Computed values

Q: What does GGA-PBEsol give for YLuAu4O8 in I-4?
A: The density of states within about 0.4 eV of the Fermi level is 0.538 states/eV per atom.

Q: What does LDA give for L12 TiCo3 in Pm-3m ((110) plane strained biaxially by -3%)?
A: The magnetic moment is 0.00 μB/atom.

Q: What does MS2 give for KCuSe in P6_3/mmc?
A: The volume is 24.0 Å³/atom.
In experiments on it, the volume is 24.06 Å³/atom (diffraction).

Task: estimate the SG4 result for TiNi6As in P4/mmm.
Answer: density of states within about 0.2 eV of the Fermi level 0.546 states/eV per atom

Q: What does LDA give for MgZn3S3Te in R3m (remark: doubtful: it includes the strain energy of another functional's geometry)?
A: The formation energy is -0.76 eV/atom.

Q: What does r²SCAN give for Ir3Ge7-type Mo3Sb7 (uniaxially strained by -1% along [001])?
A: The theoretical band gap is 0.00 eV.

Task: estimate the GFN1-xTB (tight binding) result for Ge3SiC4 in P-6m2 (uniaxially strained by -2% along [11-20]) (remark: doubtful: it relaxed to a cell whose proportions differ from the given one's by over 8%).
Answer: volume 18.2 Å³/atom

Q: What does GGA-PBEsol give for Ag2CuAl3 in P4/mmm?
A: The bulk modulus is 108 GPa.

Q: What does rev-vdW-DF2 give for ZrVS2Se2 in P-3m1 (+2% biaxial strain in the (0001) plane, other dimensions held) (remark: doubtful: the average over energy may be far from the value at the Fermi level itself, and can even change the other way)?
A: The density of states within about 0.2 eV of the Fermi level is 0.358 states/eV per atom.

Task: estimate the PBEsol+D3(BJ) result for Ba4SbTe2I in P2.
Answer: theoretical band gap 0.63 eV

Task: estimate the r²SCAN result for Ti2NiCd5 in I4/mmm.
Answer: density of states within about 0.2 eV of the Fermi level 0.736 states/eV per atom

Q: What does GGA-PBEsol give for Co2PtPd in Pmmm (fixed Co2PtCu cell)?
A: The magnetic moment is 1.05 μB/atom.

Task: estimate the HSE result for ZnSe in R3m.
Answer: volume 23.1 Å³/atom
In experiments on ZnSe (F-43m), the volume is 22.55 Å³/atom (diffraction).

Task: estimate the r²SCAN result for AcCd2BiO6 in R3 (-3.6% biaxial strain parallel to (0001), zero out-of-plane strain) (remark: doubtful).
Answer: hole mass (harmonic mean over directions) 2.750 m_e

Task: estimate the r²SCAN result for CdMn3Se2Te2 in R3m (pressure: 2 GPa) (remark: not the ground state).
Answer: largest spin moment on one atom 4.436 μB

Q: What does r2SCAN+D3(BJ) give for SnTeSe4 in C2/m?
A: The electron effective mass is 0.31 m_e.